Computed values

Au$_3$Sb$_4$Y$_3$ (I$\bar{4}$3d), (001) in-plane biaxial strain of +2.4%, no out-of-plane cell relaxation; r²SCAN+rVV10; computed band gap 0.73 eV
Pb3HfTi2O9 (Cmmm); r²SCAN; computed band gap 2.48 eV
LaNaO$_6$Ti$_2$ (P4/mmm); PBEsol; computed band gap 1.96 eV
La2NiSnO6 (P4/mmm), on the lattice of La2NiGeO6; LDA; computed band gap 0.00 eV
Ge4Si (I-4m2); PBEsol+SOC; computed band gap 0.20 eV; vs experimental value: Ge0.8Si0.2 (diamond, random alloy, Fd-3m): band gap = 0.85 eV (300 K)
HfO$_4$Zr (P$\bar{4}$m2); GW (G0W0@LDA); computed band gap 6.12 eV
Ge$_3$Ni$_2$Pd$_2$Si (Pm), +3% [100] uniaxial strain; AM05; computed band gap 0.00 eV
BiAlO3 (R3m); HSE06; computed band gap 3.95 eV
Al$_2$CO (P$\bar{6}$m2); PW91; computed band gap 1.88 eV
AsCoO$_6$V (Cc); HSE06; computed band gap 2.78 eV
Al$_2$PSb (R3m), +0.8% biaxial strain parallel to (0001); r²SCAN; computed band gap 0.80 eV
Co3NiFe4 (Im-3m); PBE; computed band gap 0.00 eV